Computed values

According to HSE06, monoclinic BaHfO<sub>8</sub>Sb<sub>2</sub> in C2/m (-0.75% (001) biaxial strain) has a cell volume per atom of 17.3 Å^3/atom. At the SevenNet-l3i5+D3(BJ) (machine-learned potential) level, N in Cmcm shows a cell volume per atom of 20.1 Å^3/atom. At the PBEsol level, orthorhombic BiF<sub>6</sub>NS<sub>2</sub> in Cmmm (remark: doubtful: it includes the strain energy of another functional's geometry) shows a formation energy of -1.23 eV atom⁻¹. At the PET-OMat-S (machine-learned potential) level, monoclinic Li<sub>3</sub>MgRh<sub>4</sub>Zn<sub>4</sub> in Cm shows a cell volume per atom of 13.9 Å^3/atom. At the HSEsol level, trigonal HfO<sub>6</sub>SiZr in P3m1 (in the HfZrTiO<sub>6</sub> lattice) shows a calculated bandgap energy of 3.84 eV. At the rev-vdW-DF2 level, trigonal Al<sub>2</sub>In<sub>2</sub>STe<sub>3</sub> in P3m1 (+1% (0001) biaxial strain) shows an electron effective mass m* of 0.10 m₀. According to HSE06, orthorhombic copper cadmium germanium sulfide (-0.5% (010) biaxial strain) has a calculated bandgap energy of 1.81 eV. In the lab, unstrained Cu2CdGeS4 (orthorhombic wurtzite-like, Pmn21) shows a band gap of 2.05 eV (quoted from earlier experiment). At the PBEsol level, rhombohedral In<sub>2</sub>Ta<sub>3</sub>Te<sub>6</sub> in R32 (in the Ta<sub>3</sub>In<sub>2</sub>Se<sub>6</sub> lattice) shows a ⟨d<sub>NN</sub>⟩ of 2.760 Å and an average distance from the Te site to its 3 nearest neighbors of 2.715 Å. At the PBEsol level, tetragonal AuOsSc<sub>2</sub> in P4/mmm shows a C13 of 113.0 GPa, a C33 of 162.5 GPa, a C44 of 67.12 GPa, a Poisson's ratio (Hill) of 0.322, a polycrystalline P-wave velocity of 4.356 km s⁻¹ and a transverse acoustic velocity v<sub>T</sub> in polycrystalline form of 2.232 km s⁻¹. At the PBEsol level, orthorhombic Cu<sub>2</sub>Ge<sub>3</sub>RhSc<sub>3</sub> in Amm2 shows a calculated bandgap energy of 0.00 eV. According to r2SCAN, tetragonal ordered MnIn<sub>0.2</sub>Al<sub>0.8</sub> in P4/mmm has a magnetic moment of 1.29 μB/atom. According to PBEsol, Tl4SiGeS10 in P1 (on the lattice of In4SiGeS10) (remark: doubtful) has a direction-averaged hole mass m<sub>h</sub> (harmonic mean) of 0.639 m₀. According to WC, Li3CeSb2 in P-3m1 (+3.6% shear strain between [11-20] and [1-100]) has a largest local spin magnetic moment μ<sub>spin</sub> of 0.803 Bohr magnetons, an energy difference ΔE with respect to the unstrained lattice of 3.517 meV/atom and a shearing stress of 1.444 GPa. According to optB88-vdW, TaNiCo4 in F-43m has a magnetic moment of 0.63 μB/atom. At the PET-OMat-S (machine-learned potential) level, tetragonal BiCaCu in P4/nmm shows a lowest Γ-point phonon frequency excluding acoustic modes (imaginary reported as negative) of 34.80 cm⁻¹. According to optPBE-vdW, rhombohedral CrRbSe<sub>2</sub> in R-3m (parallel spin alignment) has a calculated bandgap energy of 0.93 eV. According to PBEsol, CsSe3Cl in R3m has a lowest Γ-point phonon frequency excluding acoustic modes (imaginary reported as negative) of -54.56 cm⁻¹. According to revTPSS, tetragonal CuN<sub>2</sub>Na<sub>5</sub> in I4/mmm (uniaxial [001] strain of -0.5%) has a N(E) within ~0.2 eV of E<sub>F</sub> of 0.428 states/eV per atom. At the r²SCAN+D3(BJ) level, monoclinic C<sub>4</sub>H<sub>10</sub>N<sub>12</sub>O<sub>8</sub> in C2/c shows a cell volume per atom of 9.8 Å^3/atom. Measurements on it find a volume of 10.27 Å³/atom (296 K, diffraction). At the PBEsol level, tetragonal Bi<sub>2</sub>Ca<sub>2</sub>SeSr<sub>2</sub> in I4/mmm shows a cell volume per atom of 34.8 Å^3/atom. According to rVV10, monoclinic C<sub>12</sub>H<sub>6</sub>Se<sub>6</sub> in C2/c (P = 2 GPa) has a cell volume per atom of 13.5 Å^3/atom. Experiment gives C12H6Se6 (C2/c) at ambient pressure a volume of 16.01 Å³/atom (295 K, diffraction). According to r2SCAN, cubic Cu<sub>2</sub>Ta in Fd-3m (+0.8% (110) biaxial strain) has a density of 12.53 g/cc, a ⟨d<sub>NN</sub>⟩ of 2.560 Å, a shortest bond length from Cu to its first coordination sphere of 2.407 Å, a longest Cu–neighbour distance in the first coordination sphere of 2.448 Å and a strain perpendicular to the (110) plane of -0.875 %. At the r2SCAN level, tetragonal Ge<sub>4</sub>Pd<sub>3</sub>Sr<sub>2</sub>Zn in P-4m2 (uniaxial [001] strain of +0.5%) shows a cell volume per atom of 19.9 Å^3/atom. At the PET-OMAD-S (machine-learned potential) level, PbCdSnS3 in P3m1 shows a lowest Γ-point phonon frequency excluding acoustic modes (imaginary reported as negative) of 52.66 cm⁻¹.